Calculated properties

TPSS gives ZrPdPtGe2 (I-4m2) a calculated band gap of 0.00 eV.

r²SCAN gives beta-V2N (No. 162) a calculated band gap of 0.00 eV.

r²SCAN predicts that Y10CP (R-3m) (2 + 2 superlattice) has a calculated band gap of 0.00 eV.

WC gives orthorhombic VSnO4 (No. 65) (1/1 SL) a calculated band gap of 0.00 eV.

HSE12s gives monoclinic Zr2SnPt (No. 12) (2/2 SL) a calculated band gap of 0.00 eV.

GGA-PBEsol gives rhombohedral Sc4AuCu2Cd (No. 166) a calculated band gap of 0.00 eV.

PBEsol+DMFT gives monoclinic Fe3CoPdPt (No. 10) (1/1 SL) a calculated band gap of 0.00 eV.

r²SCAN gives Hf2Ti2Fe3Ir (P4mm) (2 + 2 superlattice) (remark: doubtful) a calculated band gap of 0.00 eV.

LDA predicts that tetragonal Ba2SnPbO6 (No. 123) (1/1 SL) has a calculated band gap of 0.00 eV.

HSE predicts that K6OSe2 (P-3m1) has a calculated band gap of 2.77 eV.

HSE gives trigonal Ti6AlSn (No. 164) (2/2 SL) a calculated band gap of 0.00 eV.

vdW-DF-cx predicts that HfZrNi2Cu2Al2 (P3m1) (1 + 1 superlattice) has a calculated band gap of 0.00 eV.

r²SCAN gives monoclinic Ca6SeTeS4 (No. 5) a calculated band gap of 2.40 eV.

GGA-PBEsol predicts that trigonal ordered Al0.5Ga0.5N (No. 156) (3/3 SL) has a calculated band gap of 2.58 eV.

HSE gives KNaIn2As2 (P21/m) (2 + 2 superlattice) a calculated band gap of 0.86 eV.

r²SCAN gives MoWO6 (P3) (1 + 1 superlattice) a calculated band gap of 2.51 eV.

EV93 gives CoNi3Ge2 (P4mm) a calculated band gap of 0.00 eV.

HSE gives Ti2Pb (Cmcm) a calculated band gap of 0.00 eV.

In experiments on YAl2 (Fd-3m), the band gap is 0 eV (a metal, no gap). GGA-PBEsol predicts that cubic YAl2 (No. 227) has a calculated band gap of 0.00 eV.

HISS gives trigonal ordered Ta0.5Nb0.5S2 (No. 164) (4/4 SL) a calculated band gap of 0.00 eV.

AM05 gives orthorhombic Mo2SiP (No. 26) (1/1 SL) a calculated band gap of 0.00 eV.

PBEsol+SOC predicts that tetragonal Mn2Co4AlGe (No. 123) (1/1 SL) has a calculated band gap of 0.00 eV.

BEEF-vdW predicts that rhombohedral Nb2Ta2Co6AgIr (No. 160) (1/1 SL) has a calculated band gap of 0.00 eV.

GGA-PBEsol predicts that tetragonal FrCsPtH2 (No. 129) (4/4 SL) has a calculated band gap of 1.21 eV.

GGA-PBEsol predicts that tetragonal Ag2AlFeS4 (No. 82) has a calculated band gap of 0.00 eV.

vdW-DF-cx gives orthorhombic BaAuSn (No. 62) a calculated band gap of 0.00 eV.

HSE gives monoclinic CsKCAs2 (No. 12) (4/4 SL) a calculated band gap of 1.88 eV.

GGA-PBEsol gives monoclinic TaTiCo2Pt2Al2 (No. 10) (2/2 SL) a calculated band gap of 0.00 eV.

r²SCAN gives monoclinic Co2NiCuAl2In2 (No. 6) (2/2 SL) a calculated band gap of 0.00 eV.

DD-RSH-CAM predicts that CsRbBr2Cl4 (R-3m) (1 + 1 superlattice) has a calculated band gap of 5.45 eV.

r²SCAN gives YNiPtB2C (Cmme) (1 + 1 superlattice) a calculated band gap of 0.00 eV.

In experiments on NbSe2 (2H, P63/mmc), the band gap is 0 eV (a metal, no gap). GFN1-xTB (tight binding) predicts that hexagonal NbSe2 (No. 186) has a calculated band gap of 0.00 eV.